Simulation summary

With r2SCAN+D3(BJ)-ATM, we obtain for hexagonal BC3DyLaRu6 [P-6m2] (remark: doubtful: the cell isn't fully relaxed) a net magnetization of 0.5 μB per atom. With rev-vdW-DF2, we obtain for neutral antisite S on the Sn sublattice (SSn) in trigonal S2Se2SnTi [P3m1] (24 atoms per supercell) a theoretical ε(lowest unoccupied) − ε(highest occupied) of 0.136 eV. Calculations on the (100) surface of GeSiO4 [Pmn21] (8.4 Å film) with DFT-PBEsol yield a mean NN distance of 1.753 Å, a height difference between the highest and lowest nuclei in the film of 7.545 Å and a smallest interatomic separation of 1.659 Å. Calculations on the (10-10) surface of Nb2CO [R-3m] (5.5 Å film) with DFT-PBE yield a WF of 4.5 eV. Calculations on neutral antisite As on the In sublattice (AsIn) (next to 3 As and 1 P) in monoclinic Al3As3In2P2 [Cm] (30 atoms per supercell) with DFT (LDA) yield an average outward movement of the atoms coordinating the defect site of -0.002 Å and a largest host-atom relaxation distance of 0.089 Å. Calculations on the rhombohedral GaInNSb (11-20) surface [R3m] (7.7 Å thick) with DFT-r2SCAN yield an ionization potential of 4.7 eV. Calculations on tetragonal S2SeTe3Zn6 [P-4m2] with DFT (LDA) yield an electron band mass of 0.11 m_0. With DFT-r2SCAN, we obtain for cubic CoF6Ti [Fm-3m] (remark: not the ground state) a lattice constant a of 7.732 Å. Calculations on neutral antisite Mg on the Zn sublattice (MgZn) (site 1 of 2) in tetragonal MgO4Zn3 [I-42m] (supercell size: 32 atoms, reference: pure elements) with SevenNet-l3i5 (machine-learned potential) yield a ΔEf of -2.4 eV. Calculations on neutral antisite Cd on the Te sublattice (CdTe) (site 3 of 3) in monoclinic Cd5Se2Te3 [Cm] (30 atoms per supercell) with DFT-PBEsol yield an average outward movement of the atoms coordinating the defect site of -0.115 Å and a largest host-atom relaxation distance of 0.982 Å. In the lab, AlGaO3 (alloy, R-3c) shows a band gap of 6.45 eV (film, XPS energy-loss onset). With DFT-PBE, we obtain for the rhombohedral AlGaO3 (11-20) surface [R3c] (4.9 Å thick) a theoretical band gap of 2.0 eV. With DFT-PBE, we obtain for Al substituting for Mg in MgZrN2 [R-3m] (1 in 7) a lattice constant a of 3.200 Å, a lattice parameter c of 15.33 Å, an average distance from the impurity site to the 6 nearest atoms of 2.180 Å and a relative change in mean atomic volume of -1.907 %. With DFT-PBEsol, we obtain for Ru on the Pt site (RuPt) in tetragonal Al4CuPt [I422] (1 out of 4) an electronic DOS in a window of about ±0.4 eV centered on the Fermi energy of 0.382 states/eV per atom. With DFT-r2SCAN, we obtain for the tetragonal Ge3LaRh (100) surface [I4mm] (6.6 Å thick) a mean NN distance of 2.583 Å, a height difference between the highest and lowest nuclei in the film of 4.624 Å and a smallest interatomic separation of 2.361 Å. Calculations on W2MoS6O3 [Cmmm] with DFT-PBEsol yield a volume per atom of 23 Å3/atom. With DFT-r2SCAN, we obtain for a sheet of HfTiSe4 [C2/m] (1 layer) an electron affinity χ of 5.4 eV.